First-principles data

formula	space group	theory	remark	result	lab value
inverse weberite ZnFeF₅·2H₂O	-	r2SCAN+U	-	gap slope with pressure -41.9 meV/GPa; calculated gap slope with log volume 2.50 eV; calculated least direct gap slope with log volume 2.55 eV; log moment slope with log volume 0.01; hydrostatic bulk modulus 59.7 GPa	-
monoclinic ScOF	P2₁/c	r²SCAN	-	gap slope with pressure 10.2 meV/GPa; calculated gap slope with log volume -1.58 eV; calculated least direct gap slope with log volume -1.62 eV; hydrostatic bulk modulus 154 GPa	-
CrNbO₄	Pbcn	r2SCAN+U	-	gap slope with pressure -0.8 meV/GPa; calculated gap slope with log volume 0.20 eV; calculated least direct gap slope with log volume 0.21 eV; log moment slope with log volume 0.25; hydrostatic bulk modulus 244 GPa	CrNbO4 (alloy, P42/mnm): bulk modulus = 180 GPa
CrPO₄	Pnma	r2SCAN+U	-	gap slope with pressure 38.7 meV/GPa; calculated gap slope with log volume -4.87 eV; calculated least direct gap slope with log volume -5.13 eV; log moment slope with log volume 0.13; hydrostatic bulk modulus 126 GPa	-
MgZrIrAl	F4̄3m	r²SCAN	-	gap slope with pressure 16.5 meV/GPa; calculated gap slope with log volume -2.48 eV; calculated least direct gap slope with log volume -2.22 eV; hydrostatic bulk modulus 150 GPa	-
CuAs₂F₈	C2/m	r2SCAN+rVV10	-	gap slope with pressure -39.4 meV/GPa; calculated gap slope with log volume 0.54 eV; calculated least direct gap slope with log volume 0.61 eV; log moment slope with log volume -0.01; hydrostatic bulk modulus 13.7 GPa	-
Er(OH)₃	P6₃/m	r²SCAN	4f levels left out	gap slope with pressure 27.1 meV/GPa; calculated gap slope with log volume -2.33 eV; calculated least direct gap slope with log volume -2.33 eV; hydrostatic bulk modulus 86.0 GPa	-
Ba₂Fe₂P₂N	C2/m	r²SCAN	-	gap slope with pressure -47.2 meV/GPa; calculated gap slope with log volume 2.76 eV; calculated least direct gap slope with log volume 1.90 eV; log moment slope with log volume 0.54; hydrostatic bulk modulus 58.4 GPa	-
NiPt₃O₈	R3̄m	r2SCAN+rVV10	-	gap slope with pressure -12.9 meV/GPa; calculated gap slope with log volume 0.72 eV; calculated least direct gap slope with log volume 0.72 eV; hydrostatic bulk modulus 55.5 GPa	-
PtIn₆Si₂O₉	Fm3̄m	r²SCAN	-	gap slope with pressure 40.7 meV/GPa; calculated gap slope with log volume -6.02 eV; calculated least direct gap slope with log volume -6.10 eV; hydrostatic bulk modulus 148 GPa	-
BaY₂S₄	Cmcm	r2SCAN+rVV10	-	gap slope with pressure -42.2 meV/GPa; calculated gap slope with log volume 2.81 eV; calculated least direct gap slope with log volume 2.94 eV; hydrostatic bulk modulus 66.7 GPa	-
ScPSe4	P-1	r2SCAN+rVV10	-	gap slope with pressure -111 meV/GPa; calculated gap slope with log volume 2.21 eV; calculated least direct gap slope with log volume 2.22 eV; hydrostatic bulk modulus 19.9 GPa	-
LaAgP₄O₁₂	P2₁/c	r²SCAN	-	gap slope with pressure 35.8 meV/GPa; calculated gap slope with log volume -1.75 eV; calculated least direct gap slope with log volume -1.72 eV; hydrostatic bulk modulus 48.9 GPa	-
SbO(AsO4)	C2/c	r²SCAN	-	gap slope with pressure 79.4 meV/GPa; calculated gap slope with log volume -6.37 eV; calculated least direct gap slope with log volume -6.37 eV; hydrostatic bulk modulus 80.2 GPa	-
BaNiCo₂F₈	P1̄	r2SCAN+U	-	gap slope with pressure 11.0 meV/GPa; calculated gap slope with log volume -0.55 eV; calculated least direct gap slope with log volume -0.77 eV; log moment slope with log volume 0.02; hydrostatic bulk modulus 49.7 GPa	-
CaV₂TeO₈	C2/m	r²SCAN	-	gap slope with pressure -37.2 meV/GPa; calculated gap slope with log volume 1.93 eV; calculated least direct gap slope with log volume 1.05 eV; hydrostatic bulk modulus 51.8 GPa	-
MoBr₃	P6₃/mcm	r2SCAN+U+rVV10	-	gap slope with pressure -107 meV/GPa; calculated gap slope with log volume 1.41 eV; calculated least direct gap slope with log volume 1.30 eV; log moment slope with log volume 0.10; hydrostatic bulk modulus 13.2 GPa	-
C12H6O2S2	P21/c	r2SCAN+rVV10	-	gap slope with pressure -123 meV/GPa; calculated gap slope with log volume 1.53 eV; calculated least direct gap slope with log volume 1.51 eV; hydrostatic bulk modulus 12.5 GPa	-
Al₅As₃S₃	Pmm2	r²SCAN	-	gap slope with pressure -59.1 meV/GPa; calculated gap slope with log volume 3.06 eV; calculated least direct gap slope with log volume 3.06 eV; hydrostatic bulk modulus 51.7 GPa	-
BeAs₂	P2₁/c	r²SCAN	-	gap slope with pressure -6.2 meV/GPa; calculated gap slope with log volume 0.44 eV; calculated least direct gap slope with log volume 0.77 eV; hydrostatic bulk modulus 71.2 GPa	-
K₃RuO₃	Cmcm	r²SCAN	-	gap slope with pressure 1.0 meV/GPa; calculated gap slope with log volume -0.03 eV; calculated least direct gap slope with log volume 0.12 eV; log moment slope with log volume 0.09; hydrostatic bulk modulus 34.6 GPa	-
Cs₃TlAu₆S₅	P31m	r2SCAN+rVV10	-	gap slope with pressure -42.3 meV/GPa; calculated gap slope with log volume 0.60 eV; calculated least direct gap slope with log volume 0.05 eV; hydrostatic bulk modulus 14.3 GPa	-
CaCoP₄O₁₂	C2/c	r2SCAN+U	-	gap slope with pressure -28.9 meV/GPa; calculated gap slope with log volume 1.47 eV; calculated least direct gap slope with log volume 1.49 eV; log moment slope with log volume 0.00; hydrostatic bulk modulus 50.9 GPa	-
KAuO₂	Pmmm	r²SCAN	-	gap slope with pressure 3.8 meV/GPa; calculated gap slope with log volume -0.17 eV; calculated least direct gap slope with log volume -0.39 eV; hydrostatic bulk modulus 44.5 GPa	-